Compound, Symmetry, Method, Remark, Result, measured
tetragonal SrC2, I4/mmm, B3LYP, -, formation energy from the elements -0.23 eV atom⁻¹, formation enthalpy = -18 kcal/mol (298 K)
chalcopyrite-type zinc silicon phosphide, -, revPBE+D3, -, a-axis lattice constant 5.321 angstrom; cell length c 10.339 angstrom, "a = 5.4, c = 10.44 Å"
NbNi3 intermetallic, "Pmmn, No. 59", DFT-PBEsol, -, a-axis lattice constant 4.198 angstrom; unit-cell edge length b 5.049 angstrom; cell length c 4.497 angstrom, "a = 4.26, b = 5.116, c = 4.565 Å (diffraction, on the paper's own axes)"
lead bismuth selenide Pb7Bi4Se13, "C2/m, No. 12", hybrid DFT (HSE06), -, formation energy from the elements -0.51 eV atom⁻¹, -
BaGd2CuO5, Pnma, PBE+D3, "of the electrons alone, at long wavelengths", real part of the refractive index 2.62; n_max − n_min 0.506, -
lanthanum germanide La5Ge3, "P63/mcm, No. 193", hybrid DFT (HSE06), -, a-axis lattice constant 9.027 angstrom; cell length c 6.951 angstrom, "a = 8.96, c = 6.8 Å (hexagonal)"
PrLuSe3, Cmcm, LAK, -, formation energy from the elements -2.06 eV atom⁻¹, -
YCu2 intermetallic, "Imma, No. 74", hybrid DFT (HSE06), -, a-axis lattice constant 4.464 angstrom; unit-cell edge length b 6.820 angstrom; cell length c 7.170 angstrom, "a = 4.308, b = 6.891, c = 7.303 Å (diffraction, on the paper's own axes)"
Cs, Im-3m, RPBE, -, volume per atom 131.8 Å^3/atom, "volume = 110.45 Å³/atom (5 K, diffraction)"
CsNbB2O6, "Pmn21, No. 31", HSEsol, -, calculated direct band gap 5.15 eV, -
tantalum tetrachloride (TaCl4), "C2/m, No. 12", rev-vdW-DF2, -, formation energy from the elements -1.49 eV atom⁻¹, "formation enthalpy = -1.461 eV/atom (monoclinic, 298 K)"
D019 yttrium trialuminide, "P63/mmc, No. 194", DFT (r2SCAN), -, volume per atom 19.6 Å^3/atom, -